r2SCAN+rVV10 gives ordered Ta0.5Nb0.5N [Pm, No. 6] (+2% uniaxial strain along [100]) a density of states within about 0.4 eV of the Fermi level of 0.119 states/eV per atom.

PBEsol gives Al3NSb2 [P3m1, No. 156] a volume of 22.4 Å³ per atom.

rev-vdW-DF2 predicts that Sn4S2SeTe [Pm, No. 6] (remark: doubtful) has a hole mass (harmonic mean over directions) of 0.675 m_e.

r²SCAN predicts that HgMg2SeTe2 [I-4m2, No. 119] has a calculated smallest direct gap of 1.215 eV.

SCAN predicts that SrPbZrTiO6 [Pmm2, No. 25] (+1.5% uniaxial strain along [001]) has a hole mass (harmonic mean over directions) of 0.577 m_e.

Experiment gives unstrained NaFeO2 (R-3m) a saturation moment per atom of 1.25 μB (in a saturating field, pulsed-field magnetization to 25 T). WC+U gives sodium ferrite [C2/m, No. 12] (-0.5% biaxial strain in the (100) plane) a magnetic moment of 0.00 μB per atom.

PBEsol gives HfTa2Nb3C6 [Cm] (-3% biaxial strain in the (100) plane) a volume of 10.7 Å³ per atom.

PBE gives hexagonal zinc(II) selenide (+1% biaxial strain in the (0001) plane) a lowest optical phonon at the zone centre (negative if imaginary) of 49.87 cm⁻¹.

PBEsol predicts that TiSiC2 [P63mc, No. 186] has a formation energy of -0.08 eV per atom.

MACE-MPA-0+D3(BJ) (machine-learned potential) gives Ge2CO2 [I-4m2] an elastic constant C44 of 50.93 GPa and a Poisson's ratio (Hill average) of 0.254.

PBEsol gives BaSbCl [Cc, No. 9] (+0.5% uniaxial strain along [010]) an energy relative to the unstrained cell of 0.006 meV/atom and a uniaxial stress, positive in tension of -0.021 GPa.

In the lab, GaAs (zincblende, F-43m) shows a band gap of 1.42 eV (300 K, spectroscopic ellipsometry). GW (G0W0 from PBE) predicts that GaAs [R-3m] has a calculated smallest direct gap of 1.282 eV.

PBE gives CdZnSeTe [Pmm2, No. 25] an electron effective mass of 0.06 electron masses.

Measurements on Co (close-packed cubic, Fm-3m) find a saturation moment per atom of 1.7 μB. PBEsol predicts that fcc cobalt (spins alternating (001) planes) has a magnetic moment of 0.00 μB per atom.

GLLB-SC gives ScIn2YN4 [P3m1, No. 156] (+3% biaxial strain in the (11-20) plane) a calculated smallest direct gap of 1.552 eV.

Experiment gives TlCl (Pm-3m) a bulk modulus of 23.8 GPa. PET-OMAD-S (machine-learned potential) gives TlCl [Pm-3m] a bulk modulus of 29 GPa.

LDA gives a sheet of W2Te3S (+3% biaxial strain in its plane) a calculated smallest direct gap of 0.972 eV.

rev-vdW-DF2 gives GaY2BN4 [Pmm2, No. 25] an electron effective mass of 0.19 electron masses.

GLLB-SC gives Cu3NbSe2S2 [Cmm2, No. 35] (-0.5% biaxial strain in the (001) plane) a calculated band gap of 2.45 eV.

PET-OMat-S+D3(BJ) (machine-learned potential) gives Zn4SSe2Te [Pm, No. 6] a shear modulus (Hill average) of 26.00 GPa and a Young's modulus (Hill average) of 68.35 GPa.

GFN1-xTB (tight binding) predicts that CuAu-ordered Al0.5Ga0.5As (-1.5% biaxial strain in the (110) plane) has a volume of 22.5 Å³ per atom.

PBE predicts that CdZn5O6 [P3m1, No. 156] (at 8 GPa) has a lattice constant a of 3.260 Å, a lattice constant c of 16.11 Å, a density of 5.995 g/cm³, a mean distance to the nearest neighbour of 1.977 Å, a shortest distance from Cd to its first shell of neighbours of 2.142 Å and a longest distance from Cd to its first shell of neighbours of 2.193 Å.

MACE-MPA-0 (machine-learned potential) gives Pt2Si [I4/mmm] (+3.6% biaxial strain in the (110) plane) (remark: doubtful; without LO-TO splitting) a highest zone-center phonon of 286 cm⁻¹.

CHGNet 0.3.0 (machine-learned potential) gives ordered Hf0.25Zr0.75O2 [P-4m2, No. 115] a volume of 11.6 Å³ per atom.